compound; symmetry; system; method; remark; calculated bandgap [eV]; experimental value
NiIr; P4/mmm, no. 123; in the IrRh lattice; HSE06; -; 0.00; -
Zn3MgO4; Cmmm, no. 65; under uniaxial strain of -2.4% in the [100] direction; RS-DDH; -; 3.53; Zn3MgO4 (alloy, P63mc): band gap 3.83 eV (film, optical absorption)
CuPd2Fe; P4/mmm, no. 123; under uniaxial strain of -1.5% in the [001] direction; r2SCAN; -; 0.00; -
In2Ag2GeO6; C2/m, no. 12; -; B3LYP; -; 2.18; -
MgCd3Se4; I-42m, no. 121; -; LDA; -; 0.85; -
GaCaPO; P3m1, no. 156; -; HSE06; -; 2.65; -
Al2Pt2YMg; P-3m1, no. 164; -; mBEEF; -; 0.00; -
AlCuIr2; P4/mmm, no. 123; -; PBEsol; -; 0.00; -
KCsH2I4; I422, no. 97; pressure: 0.5 GPa; DD-RSH-CAM; -; 5.99; -
FeTa5; P4/mmm, no. 123; (100)-plane biaxial strain: -2.4%; PBEsol; -; 0.00; -
Al2Au2Se3Te; C2, no. 5; -; PBEsol; -; 1.03; -
InGa2P3; Cmc21; -; HSE06; -; 2.04; -
LuZrTi2P2; I4mm; +1.5% biaxial strain in the (001) plane; HSE06; -; 0.00; -
Cu2AgFrSe2; C2/m, no. 12; -; HSE06; -; 2.72; -
AlSc2N3; Immm, no. 71; -; HSE06; -; 1.56; -
Hg2AgBSe3S; Pmn2_1, no. 31; -; r2SCAN; -; 0.51; -
Al3PAsSb; Cm, no. 8; shear strain of +4.5% between the [010] and [001] directions; HSE06; -; 1.17; -
CoFCl; P21/m; -; HSE06; -; 4.37; -
Cd5Se3Te2; Imm2, no. 44; in the Hg5Se3Te2 lattice; M08-SO; -; 2.48; CdSe0.6Te0.4 (hexagonal, P63mc): band gap 1.55 eV (film, optical absorption)
NiPdF6; R-3, no. 148; shear strain of +1.5% between the [0001] and [11-20] directions; HSE06; doubtful: the k-points may have missed a band edge, or a crossing of bands; 3.57; -
Cu2BeBrCl3; Cm, no. 8; -; BLYP; -; 2.00; -
Zn2PbCs2S4; C2/m, no. 12; -; HSE06; -; 2.34; -
In6Ir; P4/mmm, no. 123; pressure: 4 GPa; WC; -; 0.00; -
Y2In2Se; C2/m; -; HISS; -; 0.00; -
1T-platinum diselenide; -; in the CrSe2 lattice; HSE06; -; 0.70; PtSe2 (1T, P-3m1): band gap 0.62 eV (film, bilayer, scanning tunneling spectroscopy)
Zr3ON; R-3, no. 148; -; HSE06; -; 0.00; -
Ta2NbAsP2; Amm2; -; HSE06; -; 0.00; -
Bi2ScS4Br; C2/m, no. 12; -; BEEF-vdW; -; 1.95; -
BTaO4; F-43m, no. 216; -; r2SCAN; -; 5.38; -
delafossite CuYO2; R-3m, no. 166; under uniaxial strain of -1% in the [11-20] direction; LDA; -; 2.67; unstrained CuYO2 (phase not stated): optical gap 3.5 eV
Hg7MgSSe7; P3m1, no. 156; in the MgCd7SSe7 lattice; optB88-vdW; -; 0.00; -
Sn2Ge3; R3m, no. 160; -; HSE06; -; 0.00; -